Computed values

| formula | symmetry | case | experiment | method | result |
|---|---|---|---|---|---|
| YCo$_4$Ni | P$\bar{6}$m2 | - | - | DFT-PBE | a 4.901 Å; lattice constant c 3.960 Å; density ρ 7.727 g/cm3; average nearest-neighbour interatomic distance 2.498 Å |
| InGa$_3$AlAs$_5$ | R3m | - | - | DFT-PBE | a 4.124 Å; lattice constant c 50.62 Å; density ρ 4.847 g/cm3; average nearest-neighbour interatomic distance 2.501 Å |
| juangodoyite (Na$_2$CuC$_2$O$_6$) | - | - | a = 5.64, c = 6.18 Å (single crystal, single-crystal X-ray diffraction, on the paper's own axes), density 2.984 g/cm³ (juangodoyite, powder, calculated from X-ray cell) | DFT-PBE | a 5.775 Å; unit-cell parameter b 8.136 Å; lattice constant c 6.330 Å; density ρ 2.838 g/cm3; average nearest-neighbour interatomic distance 1.553 Å; β (conventional cell) 115.4 ° |
| CdI2-type platinum diselenide | - | - | a = 3.72, c = 5.06 Å (CdI2 type (C6)), density 9.53 g/cm³ | PBE+D3(BJ) | a 3.772 Å; lattice constant c 4.808 Å; density ρ 9.897 g/cm3; average nearest-neighbour interatomic distance 2.527 Å; shortest Se–X distance (X in the first shell) 2.527 Å; largest Se–ligand distance in the first coordination shell 2.527 Å |
| Sn$_2$GeSi | P$\bar{4}$m2 | biaxial ε$_∥$ = +0.5%, (001) plane | - | DFT-PBEsol | a 4.306 Å; lattice constant c 6.012 Å; density ρ 5.037 g/cm3; average nearest-neighbour interatomic distance 2.618 Å; shortest Sn–X distance (X in the first shell) 2.611 Å; largest Sn–ligand distance in the first coordination shell 2.641 Å |
| TiSn$_2$GeO$_8$ | P$\bar{1}$ | - | - | DFT-PBEsol | a 4.674 Å; unit-cell parameter b 5.528 Å; lattice constant c 5.546 Å; density ρ 6.098 g/cm3; average nearest-neighbour interatomic distance 1.939 Å |
| CuPt | P4/mmm | under 4.5 GPa | CuPt (hongshiite, R-3m) at ambient pressure: density 15.63 g/cm³ | DFT-PBE | a 2.754 Å; lattice constant c 3.591 Å; density ρ 15.76 g/cm3; average nearest-neighbour interatomic distance 2.649 Å; shortest Pt–X distance (X in the first shell) 2.649 Å; largest Pt–ligand distance in the first coordination shell 2.754 Å |
| IrS$_2$ (iridium(IV) sulfide) | Pnma | - | a = 19.791, b = 3.567, c = 5.624 Å (diffraction, on the paper's own axes), density 8.43 g/cm³ (300 K) | PBE+D3(BJ) | a 19.77 Å; unit-cell parameter b 3.578 Å; lattice constant c 5.616 Å; density ρ 8.573 g/cm3; average nearest-neighbour interatomic distance 2.322 Å; shortest interatomic distance involving Ir 2.288 Å |
| MoReS$_2$Se$_2$ | P$\bar{6}$m2 | +1% [1$\bar{1}$00] uniaxial strain | - | PBE+D3(BJ) | a 3.179 Å; lattice constant c 12.48 Å; density ρ 7.708 g/cm3; average nearest-neighbour interatomic distance 2.468 Å; shortest Mo–X distance (X in the first shell) 2.404 Å; largest Mo–ligand distance in the first coordination shell 2.411 Å |
| Ag2CuIn | P3m1 | - | - | DFT-PBEsol | a 2.976 Å; lattice constant c 17.68 Å; density ρ 9.657 g/cm3; average nearest-neighbour interatomic distance 2.731 Å; shortest Cu–X distance (X in the first shell) 2.472 Å; largest Cu–ligand distance in the first coordination shell 2.976 Å |
| wurtzite boron nitride | - | - | a = 2.55 Å (wurtzite, 300 K), density 3.49 g/cm³ (w-BN, wurtzite-like) | DFT (LDA) | a 2.523 Å; lattice constant c 4.175 Å; density ρ 3.580 g/cm3; average nearest-neighbour interatomic distance 1.548 Å; shortest B–X distance (X in the first shell) 1.548 Å; largest B–ligand distance in the first coordination shell 1.563 Å |
| CoPt$_3$Al$_6$ | P3m1 | - | - | DFT-PBEsol | a 4.139 Å; lattice constant c 10.27 Å; density ρ 8.785 g/cm3; average nearest-neighbour interatomic distance 2.483 Å; shortest Co–X distance (X in the first shell) 2.393 Å; largest Co–ligand distance in the first coordination shell 2.852 Å |
| Sb2SSeTe | R3m | -2.25% biaxial strain in the (0001) plane | - | PBE+D3(BJ) | a 3.967 Å; lattice constant c 28.91 Å; density ρ 6.098 g/cm3; average nearest-neighbour interatomic distance 2.850 Å; shortest Te–X distance (X in the first shell) 2.934 Å; largest Te–ligand distance in the first coordination shell 2.934 Å |
| HfZr$_2$TiO$_8$ | Pm | +0.5% [001] uniaxial strain | - | DFT-PBEsol | a 6.326 Å; unit-cell parameter b 3.940 Å; lattice constant c 9.510 Å; density ρ 3.761 g/cm3; average nearest-neighbour interatomic distance 1.933 Å; shortest O–X distance (X in the first shell) 1.800 Å |
| AgCuO | Cmcm | +1.5% biaxial strain in the (100) plane | - | DFT-PBEsol | a 4.569 Å; unit-cell parameter b 5.954 Å; lattice constant c 5.939 Å; density ρ 7.704 g/cm3; average nearest-neighbour interatomic distance 1.999 Å; shortest O–X distance (X in the first shell) 1.826 Å |
| Mn$_4$NiGe | P4/mcc | - | - | DFT-PBE | a 5.687 Å; lattice constant c 4.965 Å |